Cu4 Pt1 in #166 by DFT-PBEsol => volume 12.3 Å^3/atom
TiTaMoAl in F-43m by PET-OMat-S (machine-learned potential) => bulk modulus B 165 GPa
Mo6AgPt in Pm-3 by PET-OMAD-S (machine-learned potential) => lowest zone-centre optic mode frequency (negative when imaginary) 88.27 cm⁻¹
Mg2CdZnO4 in P4/mmm by DFT-PBEsol (remark: without LO-TO splitting) => highest optical phonon frequency at Γ 563 cm⁻¹
α-cristobalite-like CO2 by DFT (LDA) => calculated band gap Eg 6.52 eV
MgCd2ZnS4 in P3m1, +1.5% biaxial strain in the (0001) plane by HSE06@PBE => calculated direct band gap 2.623 eV
ordered In0.5Al0.5Sb in #115 by DFT (LDA) => volume 31.1 Å^3/atom
wurtzite CdTe in #186 by PBE+D3 => c13 26.87 GPa, c33 65.56 GPa, c44 10.13 GPa, VRH Poisson's ratio 0.360, speed of sound (longitudinal, polycrystalline) 3.107 km/s, aggregate shear-wave velocity VS 1.454 km/s; vs experiment: CdTe (F-43m): Poisson's ratio 0.4; CdTe (zincblende, F-43m): longitudinal speed of sound 3.35 km/s, transverse speed of sound 1.7 km/s (300 K)
SiGe in P21/m, +2% biaxial strain in the (001) plane, other dimensions held by DFT-r2SCAN (remark: without LO-TO splitting) => highest optical phonon frequency at Γ 475 cm⁻¹; vs experiment: Si0.5Ge0.5 (diamond-type random alloy, Fd-3m): highest zone-centre phonon 490 cm⁻¹ (film, 300 K, Raman scattering)
Ag2 Cu1 In1 in #156 by DFT-PBEsol => volume 16.9 Å^3/atom
Cd2PI in P3m1, +3% uniaxial strain along [11-20] by MACE-MPA-0 (machine-learned potential) => lowest zone-centre optic mode frequency (negative when imaginary) 32.37 cm⁻¹
O5 Ta2 in #59, -0.5% (100) biaxial strain by DFT-PBEsol => volume 13.7 Å^3/atom; vs experiment: unstrained O5 Ta2 (Pmmm): volume 12.73 Å³/atom (diffraction)
Al1 In1 O4 Zn1 in #160 by DFT-PBEsol => volume 11.2 Å^3/atom
Al5 Ga1 P6 in #157, (0001) in-plane biaxial strain of +1.6%, no out-of-plane cell relaxation by r²SCAN+D3(BJ)-ATM (remark: without LO-TO splitting) => highest optical phonon frequency at Γ 426 cm⁻¹
Co1 Ru1 Si4 in #123, P = 16 GPa by DFT-PBE => cell parameter a 3.643 Å, length of lattice vector c 5.829 Å, mass density 5.848 g/cm³, ⟨dNN⟩ 2.278 Å, shortest Si nearest-neighbour distance 2.249 Å, longest Si bond length in the first coordination shell 2.639 Å
Cl1 O4 P1 Sn2 in #40, +1.6% (001) biaxial strain by DFT-PBEsol => cell parameter a 13.29 Å, unit cell dimension b 9.034 Å, length of lattice vector c 4.709 Å, mass density 4.322 g/cm³, ⟨dNN⟩ 1.889 Å, shortest O nearest-neighbour distance 1.539 Å; vs experiment: Cl1 O4 P1 Sn2 (Ama2): a = 13.52, b = 8.673, c = 4.74 Å (diffraction, on the paper's own axes)
ordered Ga0.5Al0.5Sb in #160 by PET-MAD-S 1.6 (machine-learned potential) => c44 23.97 GPa
Bi1 Cu1 La1 S4 in #107, P = 15 GPa by DFT-PBEsol => cell parameter a 4.081 Å, length of lattice vector c 15.03 Å, mass density 7.158 g/cm³, ⟨dNN⟩ 2.417 Å, avg. NN distance at the Bi site (9 neighbors) 2.863 Å
S10 Sn4 Ta1 in #164, -1.6% uniaxial deformation along [1-100] by rVV10 => volume 22.7 Å^3/atom
ordered SnS0.2Te0.8 in #139 by PET-OMAD-S (machine-learned potential) (remark: without LO-TO splitting) => highest optical phonon frequency at Γ 161 cm⁻¹
tetragonal BaTiO3, (001) in-plane biaxial strain of +2%, no out-of-plane cell relaxation by DFT-r2SCAN => calculated band gap Eg 2.10 eV; vs experiment: BaTiO3 (P4mm): band gap 3.2 eV (undoped)
Al4 Cu1 Ni1 W2 in #123 by WC => near-Fermi-level density of states (DOS, window half-width ≈ 0.2 eV) 0.809 states/eV per atom
Ge1 Si2 in #164 by DFT-PBE => lowest zone-centre optic mode frequency (negative when imaginary) 72.78 cm⁻¹
Hg7 S6 Se1 in #44 by Stillinger-Weber (force field) => volume 25.5 Å^3/atom